Computed values

crystal	symmetry	case	theory	remark	result	measured
fcc Ni(111) surface	-	10.2 Å film	LDA (VWN)	doubtful: it includes the strain energy of another functional's geometry	surface energy 2.5 J/m²	Ni (Fm-3m): mean surface energy 1.81 J/m² (at the melting point)
zirconium tin oxide ZrSn3O8	Immm	neutral O vacancy defect (Vac_O) (site 3 of 3), 24-atom cell, from the pure elements	r2SCAN	-	defect formation energy 4.7 eV	-
LiNbO3-type LiTaO3(11-20) surface	-	5.2 Å film	HSE06@PBE	-	ionization potential 7.5 eV	-
ordered Cd0.5Zn0.5Se	R3m	-	Stillinger-Weber (force field)	-	volume 25 Å³ per atom	-
NaMo3Se3	P63/m	(0001) surface, 4.5 Å film	PBE	-	electron affinity 4.2 eV	-
TiN	P-6m2	(11-20) surface, 5.7 Å film	PBEsol	-	calculated band gap 0.0 eV	bulk TiN (phase not stated): band gap 0 eV (metallic, no gap)
HfNBr	Pmmn	ultrathin sheet, 3 layers	r2SCAN+rVV10	-	electron affinity 3.9 eV	-
ordered Zr0.5Ti0.5AlSb	F222	As on the Sb site (As_Sb), 8.33% As	r2SCAN	-	lattice constant a 5.403 Å; lattice constant b 9.223 Å; lattice constant c 9.412 Å; mean distance from the doped site to its 14 nearest neighbours 3.119 Å; change in volume per atom -1.131 %	-
ordered Ga0.5Al0.5P	P3m1	Pb on the Al site (Pb_Al) (site 2 of 3), 1 in 9	HSE06	doubtful	net spin moment of the cell 0.999 μB	-
MoSeTe	R3m	ultrathin sheet, 4 layers	r2SCAN+D3(BJ)	-	mean distance to the nearest neighbour 2.597 Å; height between the outermost atoms 23.72 Å; mean spacing of the layers 6.757 Å	-
N-phase NaNbO3(11-20) surface	-	5.4 Å film	LDA	-	calculated smallest direct gap 3.392 eV	bulk NaNbO3 (Pbcm): smallest direct gap 4.45 eV (295 K, spectroscopic ellipsometry)
ordered Zr0.5Ti0.5Te2	P2/m	ultrathin sheet, 2 layers	rev-vdW-DF2	-	work function 5.1 eV	-